First-principles data

With r²SCAN+rVV10, we obtain for orthorhombic GdMnSc30Te16S32 (Pmm2) a bulk modulus of 55 GPa.
Calculations on Ba3SnSe3S (R3m) with r²SCAN+rVV10 yield a bulk modulus of 35 GPa.
Calculations on hexagonal Hf4PbO2 (P6_3/mmc) with DFT-r2SCAN yield a bulk modulus of 149 GPa.
With DFT-r2SCAN, we obtain for orthorhombic SmIrIn (Pnma) a bulk modulus of 115 GPa.
With DFT-r2SCAN, we obtain for trigonal SrAs2O6 (P-31m) a bulk modulus of 126 GPa.
With DFT-r2SCAN, we obtain for rhombohedral LiAu14Zn10In3 (R3) a bulk modulus of 107 GPa.
Experimentally, CaGeO3 (Pnma) has a bulk modulus of 194 GPa (orthorhombic perovskite, single crystal, high-pressure single-crystal X-ray diffraction). Calculations on CaGeO3 perovskite (Pnma) with DFT-r2SCAN yield a bulk modulus of 199 GPa.
Calculations on monoclinic TiWO5 (C2/m) with DFT-r2SCAN yield a bulk modulus of 152 GPa.